Simulation summary

Task: estimate the DFT-PBE result for YGaF6 (space group R-3).
Answer: formation enthalpy -3.37 eV/atom

Task: estimate the DFT-r2SCAN result for Cu3Mn4ZrO12 (space group Im-3, No. 204).
Answer: maximum atomic magnetic moment μ_max 2.90 Bohr magnetons, saturation magnetization 0.68 T, absolute value of the spin polarization at EF 100 % and E(lowest non-FM order) − E(FM) 48 meV per magnetic atom

Q: What does DFT-r2SCAN give for Rb2Hg(SeO3)2 (space group R-3m, No. 166)?
A: The net spin moment is 0.00 μB per atom.

Q: What does r²SCAN+rVV10 give for CdAs2O6 (cadmium metaarsenate) (space group C2/m, No. 12)?
A: The incompressibility is 61 GPa.

Q: What does DFT-HSE06 give for trirutile-type magnesium tantalate?
A: The calculated energy gap is 4.44 eV.
In the lab, MgTa2O6 (P42/mnm) shows a band gap of 4.28 eV (absorption edge in optical transmission).

Q: What does r²SCAN+U give for LiNiVO4 (space group Imma) (element: Li)?
A: The avg. E_bind of interstitial Li is 1.61 eV/atom, the average lithium insertion voltage is 1.61 V, the ΔV/V0 on Li insertion is -2.4 %, the number of Li atoms inserted per formula unit is 1 and the ΔE vs. competing phases (Li-filled host) is 118 meV/atom.

Task: estimate the DFT-r2SCAN result for Li7Ni2N3 (space group P6/mmm, No. 191).
Answer: net spin moment 0.00 μB per atom

Q: What does DFT-PBE give for KCuCl3 (space group P21/c)?
A: The maximum atomic magnetic moment μ_max is 0.47 Bohr magnetons, the saturation magnetization is 0.00 T and the E(lowest non-FM order) − E(FM) is -21 meV per magnetic atom.

Q: What does r²SCAN+rVV10 give for ThI2Cl2 (space group Imma, No. 74)?
A: The ρ is 5.56 g/cm³, the formation energy with respect to competing phases is 16 meV/atom and the cohesive energy is 4.35 eV/atom.

Q: What does DFT-PBE give for rock-salt BaSe (space group Fm-3m)?
A: The net spin moment is 0.00 μB per atom.

Task: estimate the an optimally tuned hybrid (PBE-based) result for Ca4LaSbTe4 (space group I4/m, No. 87).
Answer: tuned SR EXX fraction 28.7 % and second central moment of the Wannier function used in the tuning procedure 4.75 Å²

Task: estimate the DFT-r2SCAN result for K3AlH6 (potassium hexahydridoaluminate) (space group P2_1/c, No. 14).
Answer: ρ 1.65 g/cm³, formation energy with respect to competing phases 11 meV/atom and cohesive energy 2.32 eV/atom

Q: What does DFT-PBE give for Cr3Mn4C3 (space group P6_3mc, No. 186) (spin-unpolarized)?
A: The incompressibility is 309 GPa.

Q: What does DFT-PBE give for VNi8 (space group I4/mmm)?
A: The cell volume per atom is 11.0 A^3/atom.

Task: estimate the DFT-PBE result for Nd3Pt4Al4 (space group Immm, No. 71).
Answer: ρ 9.88 g/cm³ and total DOS at the Fermi energy 0.50 per eV per atom

Task: estimate the DFT-r2SCAN result for RbU2O6 (space group Pmc21).
Answer: maximum atomic magnetic moment μ_max 0.88 Bohr magnetons, saturation magnetization 0.00 T and E(lowest non-FM order) − E(FM) -6.7 meV per magnetic atom

Q: What does DFT-HSE06 give for K3Cu3As2 (space group R-3m, No. 166)?
A: The calculated direct gap Eg^dir is 2.03 eV, the ρ is 3.75 g/cm³ and the formation energy with respect to competing phases is -46 meV/atom.

Task: estimate the DFT-r2SCAN result for C15 LaFe2 (space group Fd-3m, No. 227).
Answer: calculated energy gap 0.00 eV

Task: estimate the DFT-r2SCAN result for sylvanite (AgAuTe4).
Answer: net spin moment 0.00 μB per atom

Task: estimate the DFT-r2SCAN result for Cr2SiB2 (space group P6_3/mmc, No. 194) (spin-unpolarized).
Answer: ρ 5.30 g/cm³, cohesive energy 4.95 eV/atom and total DOS at the Fermi energy 0.342 per eV per atom

Task: estimate the DFT-r2SCAN result for Ca2Ni2CuSi4 (space group Cmcm, No. 63).
Answer: cell volume per atom 15.9 A^3/atom

Task: estimate the r²SCAN fit to orders result for ZnCoGeS4 (space group I-42m, No. 121) (transition: Néel).
Answer: θCW (fit to energies of magnetic configurations) -580 K, spin-wave bandwidth from exchange constants fitted to magnetic orderings 74 meV and magnon velocity from energy mapping 25.3 km/s

Q: What does r²SCAN+rVV10 give for GdCr(NH2)6 (space group R-3)?
A: The formation enthalpy is -0.54 eV/atom.

Task: estimate the vdW-DF3-opt2 result for TlNbOBr4 (space group C2, No. 5).
Answer: exfoliation energy per unit area 16.4 meV Å⁻²

Task: estimate the isotropic Eliashberg theory in PBEsol result for rock-salt tin arsenide.
Answer: superconducting critical temperature Tc from the isotropic Eliashberg equations 0.7 K
Measurements on it find a superconducting temperature of 3.5 K (NaCl structure).

Task: estimate the DFT-PBE result for Heusler SmAu2In (remark: 4f moments left out).
Answer: net spin moment 0.00 μB per atom

Task: estimate the DFT-HSE06 result for SrBe2F6 (space group I4/mcm, No. 140).
Answer: calculated energy gap 9.78 eV

Q: What does DFT-r2SCAN give for OsGe2 (space group C2/m)?
A: The ρ is 11.83 g/cm³, the cohesive energy is 5.35 eV/atom and the total DOS at the Fermi energy is 0.089 per eV per atom.
Measurements on it find a density of 11.9 g/cm³ (monoclinic, X-ray density).

Task: estimate the HSEsol result for defect chalcopyrite cadmium thiogallate (space group I-4, No. 82).
Answer: net spin moment 0.00 μB per atom

Q: What does DFT-r2SCAN give for Ba2TaO3N (space group Cmcm, No. 63)?
A: The ρ is 7.54 g/cm³, the formation energy with respect to competing phases is -62 meV/atom and the cohesive energy is 6.37 eV/atom.

Task: estimate the r²SCAN+rVV10 result for K2CaZrSe4 (space group P2/c).
Answer: ρ 3.95 g/cm³, formation energy with respect to competing phases -17 meV/atom and cohesive energy 4.40 eV/atom

Task: estimate the r²SCAN+U result for K2GeV3O10 (space group Pna2_1, No. 33).
Answer: ρ 3.39 g/cm³ and formation energy with respect to competing phases 41 meV/atom